formula, symmetry, system, observed, functional, remark, volume [Å³/atom]
Ga4N3As, P3m1, -, -, PET-MAD-S 1.6 (machine-learned potential), -, 14
hexagonal close-packed yttrium, -, -, volume = 33.79 Å³/atom (diffraction), r2SCAN meta-GGA, -, 33
NbInS4, R-3m, -, -, optB88-vdW, -, 21
Fe2SeTe, P-6m2, -, -, SevenNet-l3i5 (machine-learned potential), -, 17
ordered InP0.5As0.5, P-4m2, +0.8% biaxial strain in the (110) plane, -, PET-MAD-S 1.6+D3(BJ) (machine-learned potential), -, 27
CoFeCrSi, F-43m, -, -, DFT (PBE), doubtful, 11
Si2GeO6, C222, -1% biaxial strain in the (100) plane, -, rigid-ion Morse (force field), -, 15
TaRb3O8, I-42m, -, volume = 16.76 Å³/atom (diffraction), DFT-LDA, -, 15
ZnLaSbO, P4/nmm, -, -, SevenNet-l3i5 (machine-learned potential), -, 22
RuTiO3, R3c, -3% biaxial strain in the (0001) plane, -, DFT (PBEsol), -, 10
GaInNi4Mn2, R-3m, -3.6% uniaxial strain along [1-100], -, DFT (PBEsol), -, 12
β-PtO2, Pnnm, -, -, DFT (PBEsol), -, 11
CrScLa2, Pmm2, -, -, MACE-MPA-0 (machine-learned potential), -, 28
Al2Sc2YN5, R-3m, -, -, DFT (PBEsol), -, 11
SnZrBa2O6, P4/mmm, -, -, rigid-ion Morse (force field), -, 14
RuVO4, Cmmm, +1% biaxial strain in the (001) plane, -, DFT (PBEsol), -, 10
α-Zn3P2, P42/nmc, -, volume = 18.59 Å³/atom (diffraction), DFT (PBEsol), -, 18
FeVB, P-62m, -, -, MACE-MPA-0 (machine-learned potential), -, 9
yttrium pyrogermanate, C2/m, -, Y2Ge2O7 (P41212): volume = 13.02 Å³/atom (diffraction), DFT (PBE), -, 15
Al3CuPd3Pt, P4mm, -3.6% biaxial strain in the (100) plane, -, SevenNet-0 (machine-learned potential), -, 14
WMoGeSi3, Amm2, -, -, DFT (PBE), -, 14
PbSnSi2Ge4, Pm, -, -, SevenNet-l3i5 (machine-learned potential), -, 26
silica, P6322, +1.5% biaxial strain in the (11-20) plane, unstrained SiO2 (P3221): volume = 12.56 Å³/atom (diffraction), DFT (PBE), -, 17
ScZrRu3Ni3, P-4m2, at 5 GPa, -, DFT-LDA, -, 13
ordered NiSi0.125Ge0.875, Pm, +1.6% biaxial strain in the (001) plane, -, DFT (PBEsol), -, 13
Na3InO2, Pmmm, -, -, DFT (PBE), -, 18
Pb2SnSiO8, Cmm2, -, -, DFT (PBEsol), -, 12
ordered SnSe0.5Te0.5, R-3m, -, -, DFT (PBEsol), -, 29
copper(I) sulfide, Pn-3m, -, Cu2S (P43212): volume = 15.02 Å³/atom (diffraction), SevenNet-0+D3(BJ) (machine-learned potential), -, 19
VWO4, Cmmm, spins ferromagnetic, -, DFT (PBE), -, 11
AlCuPt2, P4/mmm, +1.5% uniaxial strain along [110], -, DFT-LDA, -, 13
cadmium chromium sulfide thiospinel, -, +0.75% biaxial strain in the (001) plane, unstrained CdCr2S4 (Fd-3m): volume = 19.05 Å³/atom (diffraction), PET-OMat-S (machine-learned potential), -, 20